DFT results

| formula | symmetry | system | theory | result |
|---|---|---|---|---|
| Sc2BiO | P4/nmm | - | Eliashberg theory (on r2SCAN's linear response, with PBEsol's spin-orbit correction) | product of λ and the phonons' mean square energy in r2SCAN, with any correction for spin-orbit coupling 273 meV²; logarithmic mean energy of the phonons that couple in r2SCAN, with any correction for spin-orbit coupling 17.8 meV |
| (01-12)-oriented rhombohedral Hf3O surface | R-3c | - | r²SCAN | surface energy 2.22 J/m² |
| Tm-123 (TmBCO) | - | pH: 7 | a Pourbaix diagram (r2SCAN, with tabulated energies of ions and oxides) | driving force to decompose in water at pH 7 and 1.23 V 0.31 eV per atom; share of its atoms other than O and H that dissolve or leave as gas at pH 7 and 1.23 V 50 %; volume of the solids with oxygen that it turns into at pH 7 and 1.23 V, over its own 0.4 |
| (001)-oriented orthorhombic CaTi2O5 surface | Cmcm | - | r²SCAN | surface energy 0.92 J/m² |
| (11-20)-oriented hexagonal HfSe surface | P-6m2 | - | r2SCAN+rVV10 | surface energy 1.88 J/m² |
| tetragonal Os8Ir | I4/mmm | - | r²SCAN | density 21.49 g/cm³; energy above competing phases 702 meV/atom; cohesive energy 7.31 eV/atom |
| Na2CdSnS4 | I-4 | - | HSE | calculated least direct gap 3.01 eV |
| tetragonal CuInSiTe4 | I-4 | temperature: 300 | r2SCAN+rVV10 | lattice thermal conductivity along c at 300 K by the Boltzmann equation in r2SCAN 2.84 W/(m K) |
| cubic Nb2MoOs | F-43m | - | r²SCAN | volume 16.2 Å³ per atom |
| orthorhombic La3ZnSi3 | Imm2 | - | r²SCAN | formation energy -0.76 eV per atom |
| tetragonal PrMo2Si2C | P4/mmm | - | GGA-PBEsol | resistivity at 300 K of a square wire 8 nm wide 53.7 μΩ cm |
| MgAl | P4/mmm | (100) surface | r²SCAN | work function 3.93 eV |